At the r2SCAN level, Li3Au13 (Amm2) shows a mean atomic volume of 16.8 A^3/atom.
At the r2SCAN+rVV10 level, BaGa2Sb2O7 (R32) shows a mean atomic volume of 17.8 A^3/atom.
According to r2SCAN+rVV10, ordered Mg0.25Cd0.75S (P-43m) has a mean atomic volume of 24.3 A^3/atom.
At the r2SCAN+rVV10 level, NiPd2Te2 (Ibam) shows a mean atomic volume of 18.4 A^3/atom.
According to r2SCANh, Bi2CuFeO6 (R3) has a mean atomic volume of 12.0 A^3/atom.
At the r2SCAN+rVV10 level, Ba4BiSbO (I4mm) shows a mean atomic volume of 36.6 A^3/atom.
At the r2SCAN+rVV10 level, LiCrBr4 (P2/m) shows a mean atomic volume of 24.4 A^3/atom.
According to r2SCAN, yttrium heptatantalate (P-6c2) has a mean atomic volume of 12.3 A^3/atom.
According to r2SCAN, Th2N2S (P-3m1) has a mean atomic volume of 19.4 A^3/atom.
At the r2SCAN level, La3Ga3Al2SnO14 (P321) shows a mean atomic volume of 13.2 A^3/atom.
At the r2SCAN+rVV10 level, AgCd2GaSe2S2 (Cm) shows a mean atomic volume of 24.6 A^3/atom.
At the r2SCAN level, CuHg2Se3 (Imm2) shows a mean atomic volume of 25.9 A^3/atom.
At the r2SCAN+rVV10 level, TaNiGe (Pnma) shows a mean atomic volume of 13.9 A^3/atom.
According to r2SCAN, MnNi4 (I4/m) has a mean atomic volume of 11.1 A^3/atom.
According to r2SCAN, Eu2RhH6 (Fm-3m) has a mean atomic volume of 11.6 A^3/atom.
According to r2SCAN, Ba6PtAg (C2) has a mean atomic volume of 53.7 A^3/atom.
Measurements on NdFeO3 (Pnma) find a volume of 11.82 Å³/atom (293 K, diffraction). According to r2SCAN+U, orthorhombic neodymium orthoferrite has a mean atomic volume of 11.9 A^3/atom.
According to optB86b-vdW, Li2TaN2F (Pmmn) has a mean atomic volume of 9.8 A^3/atom.
According to r2SCAN, NbFeGe (P-62m) has a mean atomic volume of 14.7 A^3/atom.
Measurements on YVO3 (Pnma) find a volume of 11.14 Å³/atom (diffraction). At the HSEsol level, YVO3 (Pnma) shows a mean atomic volume of 10.9 A^3/atom.
According to r2SCAN+rVV10, YSc2Te4 (C2/m) has a mean atomic volume of 30.4 A^3/atom.
According to r2SCAN, CdInAsS (R3m) has a mean atomic volume of 27.0 A^3/atom.
According to r2SCAN, LaPd6Sn4 (P-6m2) has a mean atomic volume of 19.5 A^3/atom.
At the r2SCAN+rVV10 level, In2Bi (P63/mmc) shows a mean atomic volume of 28.3 A^3/atom.
According to r2SCAN+rVV10, BaB4S7 (Pmn21) has a mean atomic volume of 16.5 A^3/atom.
According to r2SCAN, defect chalcopyrite mercury gallium telluride has a mean atomic volume of 32.8 A^3/atom.
According to r2SCAN+rVV10, TaW3 (Immm) has a mean atomic volume of 16.2 A^3/atom.
Measurements on KCa2Nb3O10 (P21/m) find a volume of 13.85 Å³/atom (diffraction). At the HSE06 level, KCa2Nb3O10 (P21/m) shows a mean atomic volume of 13.8 A^3/atom.
According to r2SCAN+rVV10, MgHgZn2Te4 (I-42m) has a mean atomic volume of 30.9 A^3/atom.
According to r2SCAN+U, VWO4 (C2/m) has a mean atomic volume of 12.7 A^3/atom.
According to r2SCAN, Mn4Ir7Ge6 (Im-3m) has a mean atomic volume of 15.3 A^3/atom.
At the r2SCAN+rVV10 level, Ba3BiO (Pm-3m) shows a mean atomic volume of 31.7 A^3/atom.